* HfNbCSn, (10-10)-oriented slab, roughly 8 Å in thickness, outermost Sn sites occupied by Pb: hybrid DFT (HSE06) calculated energy gap 0.0 eV
* 1T-NbS2, As_S, 1 in every 18 substituted: sX-LDA mean density of states in a window of roughly ±0.4 eV centred on E_F 0.456 states/eV per atom
* IrRhCoCu (11-20) in No. 156, 7.9-Å-thick slab: optB88-vdW magnetic moment per atom 0.6 μB/atom
* ordered W0.1Mo0.9 (110) in No. 123, 8.9-Å-thick slab: hybrid DFT (HSE06) (remark: doubtful) mean density of states in a window of roughly ±0.2 eV centred on E_F 0.660 states/eV per atom
* B-Ta2O5 in No. 15, Ge_Ta, 1 in every 8 substituted: r2SCAN+rVV10 substitution energy 7.2 eV
* Zr6FeAs2 in No. 189, Sn_As, 1 in every 6 substituted: hybrid DFT (HSE06) mean density of states in a window of roughly ±0.4 eV centred on E_F 0.691 states/eV per atom
* Zr5TiZn6 (010) in No. 65, 13.8-Å-thick slab: hybrid DFT (HSE06) calculated energy gap 0.0 eV
* LaPtAuSi2 (100) in No. 129, 8.6-Å-thick slab: DFT (r2SCAN) mean density of states in a window of roughly ±0.2 eV centred on E_F 0.539 states/eV per atom
* Fe4Pt3Ni7 in P4/mmm: PBEsol+DMFT largest lasting magnetic moment of any d shell in the paramagnetic regime 2.410 μB, highest instantaneous on-site magnetic moment of the d electrons 2.698 μB
* Cu3AgCd2Si2S4Te4 in No. 5: hybrid DFT (HSE06) mean atomic volume 24 Å3/atom
* YTiCu6 in No. 25: DFT (r2SCAN) formation energy per atom -0.1 eV per atom
* YAgAl in P31m, Pb substituting for Ag (next to 6 Al and 3 Y), 1 in 9: optPBE-vdW (remark: doubtful: it includes the strain energy of another functional's geometry) substitution energy 0.9 eV
* MgZr4InC2 in P-6m2, Zn substituting for In, 1 in 4: DFT (r2SCAN) mean density of states in a window of roughly ±0.4 eV centred on E_F 0.558 states/eV per atom
* Ce5Si3 in No. 140, neutral Va_Si (9-fold site), 32 atoms per supercell: DFT (PBEsol) max. displacement of host atoms 0.153 Å
* Ti2NbSi6 (001) in No. 21, 6.6-Å-thick slab: hybrid DFT (HSE06) calculated energy gap 0.0 eV
* La7Bi3N2 in No. 139, neutral Va_La (site 3 of 3), relative to the pure elements, supercell of 24 atoms: DFT (PBEsol) defect formation energy 1.6 eV
* IrCu, (100)-oriented slab, thickness ≈ 11 Å, indexed as {111} in the underlying cubic cell, Pt substituted for the outermost Cu: HISS mean density of states in a window of roughly ±0.2 eV centred on E_F 0.604 states/eV per atom
* Sc3RuAg2, (110) film, about 9 Å thick (on the ordered crystal's own axes), with Mg for the outermost Ag: HSE12 work function φ 4.2 eV
* CrMoFe8Rh2 in No. 115: GAM (remark: doubtful) mean density of states in a window of roughly ±0.4 eV centred on E_F 1.006 states/eV per atom, electron spin polarization in an energy window around E_F -17.62 %, maximum atom-resolved spin moment 3.028 μB
* PbHfO3 in No. 46, neutral Va_O (2-fold site), 30 atoms per supercell: hybrid DFT (HSE06) calculated largest E_g near the Fermi energy 2.709 eV, calculated energy gap between occupied and unoccupied states 0.000 eV; vs experiment: undoped PbHfO3 (perovskite, Pbam): band gap = 3.4 eV (optical measurement)
* MgVRu2 (110) in No. 123, 6.3-Å-thick slab: optB88-vdW work function φ 4.3 eV
* ordered GaAs0.5Sb0.5 in No. 8, Zn_Ga (site 4 of 8), 1 in every 24 substituted: hybrid DFT (HSE06) calculated energy gap between occupied and unoccupied states 0.000 eV
* Al2GaB3N6 in No. 157: DFT (PBEsol) compression modulus 250 GPa
* Y5PdIn4 in No. 123: HSEsol mean density of states in a window of roughly ±0.2 eV centred on E_F 0.428 states/eV per atom
* Y6In2CO in No. 225, neutral In_Y, 30 atoms per supercell: vdW-DF2 mean density of states in a window of roughly ±0.4 eV centred on E_F 0.454 states/eV per atom
* ScOBr, Lu_Sc in a sheet, 1 in every 8 substituted: DFT (PBEsol) calculated largest E_g near the Fermi energy 3.347 eV, calculated energy gap between occupied and unoccupied states 3.347 eV
* Ca3TaNb3N8 in No. 166: PET-MAD-S 1.6 (machine-learned potential) c44 105.1 GPa, Hill-averaged Poisson ratio 0.225
* Hf2Zr5C3N4 in No. 8, neutral Va_N (site 4 of 4), 42 atoms per supercell: hybrid DFT (HSE06) mean density of states in a window of roughly ±0.4 eV centred on E_F 0.185 states/eV per atom
* NbAu2 in No. 191, Ti_Au, 1 in every 18 substituted: HISS (remark: doubtful) net spin magnetisation per cell 3.951 μB
* PbZn3S4 in P-43m, B substituting for Zn, 1 in 12: DFT (PBEsol) substitution energy 2.7 eV
* InAl4PSb4 in I-4, (100) surface, 4.8 Å film: DFT (r2SCAN) (remark: doubtful) work function φ 5.0 eV
* Ti2VGe2 in P4/mbm: DFT (PBEsol) mean density of states in a window of roughly ±0.4 eV centred on E_F 0.651 states/eV per atom